titanite-type CaO5Si2 was studied in r²SCAN+D3, where its elastic constant C33 equals 389 GPa, its elastic constant C44 equals 24.5 GPa and its elastic constant C66 equals 97.5 GPa. Within DFT (PBE), cubic EuF2 (remark: the same as without the splitting, since it is a metal in PBE) is found to have a highest phonon at Γ with LO-TO splitting of 266 cm⁻¹. When it is measured, the zone-centre LO phonon is 347 cm⁻¹ (fluorite, 298 K). alpha-NaO3V (C2/c, #15) was studied in rVV10, where its volume equals 14 Å³/atom. Experimentally, NaO3V (Cc) has a volume of 13.74 Å³/atom (diffraction). cubic O3Sc2 was studied in MS2, where its formation energy equals -3.7 eV/atom. When it is measured, the formation enthalpy is -1918.8 kJ/mol, or -3.9774 eV/atom (298 K). inverse spinel Fe2MgO4 (Imma, #74) was studied in RPBE (remark: in the model cell's axes, which needn't be the real crystal's), where its elastic constant C11 equals 240 GPa, its elastic constant C12 equals 81.5 GPa, its elastic constant C13 equals 106 GPa, its elastic constant C33 equals 223 GPa, its elastic constant C44 equals 85.6 GPa and its elastic constant C66 equals 51.1 GPa. Within vdW-DF2, L12 FeNi3 (Pm-3m, #221) is found to have a lattice constant a of 3.634 Å. Experiment gives it a = 3.54 Å (L1_2). Within revPBE+D3, rock-salt BaO (Fm-3m) is found to have a TO phonon at Γ of 87.5 cm⁻¹. In experiments on it, the zone-centre TO phonon is 4.32 THz (rock salt, 300 K, inelastic neutron scattering). Within r²SCANh, layered LiCoO2 (R-3m) is found to have a highest phonon at Γ with LO-TO splitting of 727 cm⁻¹. Within DFT (PBEsol), lacunar spinel AlS8V4 (F-43m, #216) is found to have a lattice constant a of 9.507 Å. Measurements on AlS8V4 (F-43m) find a = 9.656 Å (X-ray powder diffraction). LiNb3O8 (P21/c, #14) was studied in B3LYP, where its calculated band gap equals 5.0 eV. In experiments on it, the band gap is 3.71 eV (powder, diffuse reflectance). Within revTPSS, tetragonal WSi2 (I4/mmm) is found to have an elastic constant C33 of 581 GPa, an elastic constant C44 of 219 GPa and an elastic constant C66 of 223 GPa. When it is measured, the C33 is 552.3 GPa, the C44 is 211.6 GPa and the C66 is 217.5 GPa. Within vdW-DF-cx, perovskite NaO3Os is found to have a formation energy of -1.3 eV/atom.